NaLaC2O6 (Pmc21), Ge_{C} (site 1 of 2), 1 in 8 by DD-r2SCANH => calculated widest band gap in the vicinity of the Fermi level 8.116 eV, calculated energy gap between occupied and unoccupied states 8.116 eV
Mn4AlC2As(11-20) surface (P-6m2), 4.4 Å film by HISS => calculated electronic band gap 0.0 eV
inverse perovskite Ba3GeO (Pnma) by DFT-HSE06 => calculated direct band gap 0.717 eV [lab value: optical gap = 0.58 eV (at an unstated temperature, by diffuse reflectance, on a polycrystal)]
In4SbTe3 (I4/mmm), (100) surface, 9.2 Å film by DFT-r2SCAN (remark: doubtful) => N(E) within ~0.2 eV of E_F 0.364 states/eV per atom
ordered Ag2Te0.5Se2.5(110) surface (I4/m), 18.5 Å film by r2SCAN+SOC (remark: doubtful: it includes the strain energy of another functional's geometry) => surface energy 0.4 J m⁻²
LaZn2GaGe(010) surface (Imm2), 4.3 Å film by DFT-r2SCAN => N(E) within ~0.2 eV of E_F 0.926 states/eV per atom
PdCuAl2(110) surface (Fm-3m), 6.4 Å film by r2SCAN+SOC => calculated electronic band gap 0.0 eV
InAl2PSb2 (Imm2) by PET-OMat-S+D3(BJ) (machine-learned potential) => bulk modulus B_0 58 GPa
Ga3AlPSb3 (Pmm2), Sb_{Al}^0, 32-atom cell, from the pure elements by DFT-HSE06 (remark: doubtful: it includes the strain energy of another functional's geometry) => formation energy 1.9 eV
CaSb2O4 (C2/m) by DFT-PBEsol => VRH shear modulus G 25.60 GPa, isotropic Young's modulus in the Voigt–Reuss–Hill (VRH) scheme 64.95 GPa, Poisson's ratio from the Hill-averaged bulk and shear moduli 0.269, longitudinal wave velocity of the polycrystalline aggregate 3.969 km/s, isotropic aggregate V_S 2.232 km/s, θ_D from elastic constants 293.1 K
Al2Ga4Te3S3 (Cm) by DFT (LDA) => CBM effective mass 0.26 m_0
VCr(110) surface (Imma), 5.8 Å film by OFR2 => vacuum work function 3.9 eV
Au3Bi5Sb (P31m), (10-10) surface, 11.7 Å film by DFT-PBEsol => surface energy 0.5 J m⁻²
SrCaNI (P63mc), v_{I}^0, 32-atom cell, from the pure elements by DFT-HSE06 (remark: doubtful: it includes the strain energy of another functional's geometry) => formation energy 3.4 eV
CaFe2Si2 (I4/mmm), Ge_{Si}, 1 in 10 by DFT-PBEsol => substitution energy 0.4 eV
Se, (001)-oriented film, about 11 Å thick, with Te for the outermost Se by HSE06+D3(BJ) (remark: doubtful: the cells may differ in a second way, such as a distortion that only some of them made, so their differences needn't come from the stated change) => N(E) within ~0.2 eV of E_F 0.262 states/eV per atom